DFT results

BaLa2O4 (Fd-3m) by r2SCAN+rVV10 -> K0 95 GPa
SrCuAl3 (I4mm) by r2SCAN meta-GGA -> K0 67 GPa
monoclinic Bi4Cu8O4S7 (P2/m) by r2SCAN+rVV10 -> K0 80 GPa
rhombohedral GdTi14Ge16TaO48 (R3) by r2SCAN+U+rVV10 -> K0 48 GPa
orthorhombic Na2PtO2 (Immm) by r2SCAN meta-GGA -> K0 79 GPa
monoclinic SrCa2GeS4 (Pm) by r2SCAN meta-GGA -> K0 50 GPa
hexagonal NaHfS2 (P6_3/mmc) by r2SCAN meta-GGA -> K0 67 GPa
rhombohedral Zn3Al5Re4O11N5 (R3m) by r2SCAN meta-GGA -> K0 235 GPa
scheelite-type scandium orthovanadate by r2SCAN+U -> K0 174 GPa; vs experiment: ScVO4 (zircon, I41/amd): bulk modulus = 178 GPa (300 K, high-pressure powder XRD)
triclinic Sc9Ti2Ta2C11 (P-1) by r2SCAN meta-GGA -> K0 141 GPa
Y3Sc2Ga3O12 (P31m) by r2SCAN meta-GGA -> K0 176 GPa
cubic strontium selenate (SrSeO4) (Ia-3d) by DFT (PBEsol) -> K0 45 GPa